We ran PET-OMAD-S (machine-learned potential) on BaMoO4 (I41/amd) and found that its average volume per atom is 18.9 Å³/atom. When BaMoO4 (I41/a) is measured, the volume is 16.67 Å³/atom (298 K, diffraction).
When Ca$_2$SiTe$_4$ (I$\bar{4}$2m) is calculated with GAM, the conduction-band effective mass is 0.73 mₑ.
We ran GGA-PBEsol on Mg$_2$PbSiAs$_4$ (I$\bar{4}$) and found that its computed band gap E$_g$ is 0.59 eV.
When Pt2Au (Immm) is calculated with rSCAN, the average DOS within approximately ±0.2 eV of the Fermi level is 1.288 states/eV per atom and the avg. Fermi velocity v$_F$ is 3.538 10⁵ m/s.
We ran LDA on titanium monoarsenide (P$\bar{6}$m2) (-3% biaxial strain in the (0001) plane, other dimensions held) (remark: without LO-TO splitting) and found that its highest-frequency Γ mode without LO–TO splitting is 329 cm^-1.
We ran GGA-PBEsol on ReRh3 (P63/mmc) and found that its average volume per atom is 13.7 Å³/atom.
We ran GGA-PBEsol on α-BaHfP$_2$O$_8$ (+1.5% uniaxial strain along [001]) and found that its average volume per atom is 14.9 Å³/atom.
We ran GGA-PBEsol on PbRhCl$_6$ (R$\bar{3}$m) and found that its E$_{form}$ is -0.77 eV/atom.
We ran revPBE0 on BaSr2V2O8 (R3m) and found that its average volume per atom is 15.2 Å³/atom.
We ran GGA-PBEsol on SrPbSn$_2$O$_6$ (R3) and found that its transverse elastic wave velocity in the polycrystal is 2.376 km s⁻¹ and its Debye temperature Θ$_D$ from the average sound velocity is 321.9 K.
When CdAl$_4$As$_4$S (R3m) (+0.5% biaxial strain in the (10-10) plane) is calculated with GGA-PBEsol, the static dielectric constant is 11.4.
When ZnIr$_2$Se$_4$ (Fd$\bar{3}$m) is calculated with GGA-PBEsol, the bulk modulus K is 99 GPa.
When Pt$_4$Se$_7$S (P3m1) is calculated with rev-vdW-DF2, the E$_{form}$ is -0.38 eV/atom.
When Ti$_2$VSi$_3$ (Amm2) (+1.6% biaxial strain in the (100) plane, other dimensions held) is calculated with r²SCAN, the average nearest-neighbour interatomic distance is 2.613 Å, the smallest first-neighbour distance of titanium is 2.606 Å and the longest center-to-vertex distance in the Ti coordination polyhedron is 2.971 Å.
We ran Stillinger-Weber (force field) on Hg$_2$SeTe (R3m) and found that its frequency of the lowest Γ-point optical mode (negative values denote imaginary frequencies) is 27.94 cm^-1.
When Ta2Nb3N5 (P-6m2) is calculated with r²SCAN, the average DOS within approximately ±0.2 eV of the Fermi level is 0.047 states/eV per atom.
We ran HSE on W$_5$Mo$_3$ (P4/mmm) and found that its average DOS within approximately ±0.2 eV of the Fermi level is 0.382 states/eV per atom.
We ran optB88-vdW on B$_2$NP (P3m1) and found that its computed minimum direct band gap is 1.043 eV.
We ran HSE03 on Ti$_2$CuAg$_3$ (P$\bar{6}$m2) (+0.75% biaxial strain in the (11-20) plane) and found that its computed band gap E$_g$ is 0.00 eV.
We ran r²SCAN on Cd$_2$Zn$_4$S$_3$Te$_3$ (P3m1) and found that its conduction-band effective mass is 0.14 mₑ.
When Cs2TiCl4Br2 (C2/m) (on the lattice of Cs2HfCl4Br2) is calculated with r²SCAN (remark: without LO-TO splitting), the highest-frequency Γ mode without LO–TO splitting is 319 cm^-1.
When mercury(II) telluride (P4$_2$/mnm) is calculated with r²SCAN, the maximum zone-centre phonon frequency ω$_{max}$ of the modelled cell is 135.4 cm^-1.
We ran GGA-PBEsol on HfNbO4 (I41md) and found that its frequency of the lowest Γ-point optical mode (negative values denote imaginary frequencies) is -57.05 cm^-1.
We ran r²SCAN on Al$_3$BN$_4$ (P$\bar{4}$3m) (at 4.5 GPa) and found that its cell parameter a is 4.167 Å, its D$_{calc}$ is 3.392 g/cm^3, its average nearest-neighbour interatomic distance is 1.728 Å, its smallest first-neighbour distance of boron is 1.647 Å, its longest center-to-vertex distance in the B coordination polyhedron is 1.647 Å and its (V − V$_0$)/V$_0$ is -1.805 %.
When HfRuCoAl (F-43m) is calculated with MACE-MPA-0 (machine-learned potential), the frequency of the lowest Γ-point optical mode (negative values denote imaginary frequencies) is 173.1 cm^-1.
We ran GGA-PBEsol on CdTaN$_2$ (P4/mmm) and found that its orientationally averaged ρλ figure of merit is 12.15 10⁻¹⁶ Ω m², its ρ$_{0λ}$ within the basal plane is 11.26 10⁻¹⁶ Ω m², its (ρλ)_c is 14.45 10⁻¹⁶ Ω m², its isotropic Poisson ratio (VRH) is 0.327, its polycrystalline longitudinal sound velocity is 5.765 km s⁻¹ and its transverse elastic wave velocity in the polycrystal is 2.921 km s⁻¹.
We ran CHGNet 0.3.0 (machine-learned potential) on CoPd$_3$ (P4/mmm) (-2% biaxial strain in the (001) plane) and found that its E$_{strained}$ − E$_{unstrained}$ is 5.009 meV atom⁻¹ and its average in-plane normal stress (+ tensile, − compressive) is -2.901 GPa.
We ran GGA-PBEsol on Li$_3$H$_3$I$_2$ClBr$_3$ (Cm) and found that its cell parameter a is 7.229 Å, its unit-cell parameter b is 12.62 Å, its lattice constant c is 7.339 Å, its D$_{calc}$ is 3.125 g/cm^3, its average nearest-neighbour interatomic distance is 1.960 Å and its interaxial angle β in the conventional cell is 118.7 degrees.
When TiTaNi (Fmmm) is calculated with EAM (force field), the Voigt–Reuss–Hill shear modulus is 41.59 GPa, the Young's modulus (Voigt–Reuss–Hill average) is 114.1 GPa, the isotropic Poisson ratio (VRH) is 0.371, the polycrystalline longitudinal sound velocity is 4.422 km s⁻¹, the transverse elastic wave velocity in the polycrystal is 2.001 km s⁻¹ and the Debye temperature Θ$_D$ from the average sound velocity is 270.5 K.
When La3Y (Pm-3m) is calculated with GGA-PBEsol (remark: doubtful), the mixing energy relative to La and Y in the Fm$\bar{3}$m structure is -3.690 meV atom⁻¹.
We ran HSE on B19 VPt (+0.8% uniaxial strain along [010]) and found that its average volume per atom is 13.9 Å³/atom. As measured, unstrained VPt (P4/mmm) has a volume of 14.08 Å³/atom (diffraction).
When Zn$_5$NiO$_6$ (C2/m) is calculated with r2SCAN+rVV10, the hole effective mass (harmonic mean over directions) is 1.036 mₑ and the largest on-site spin moment is 1.658 Bohr magnetons.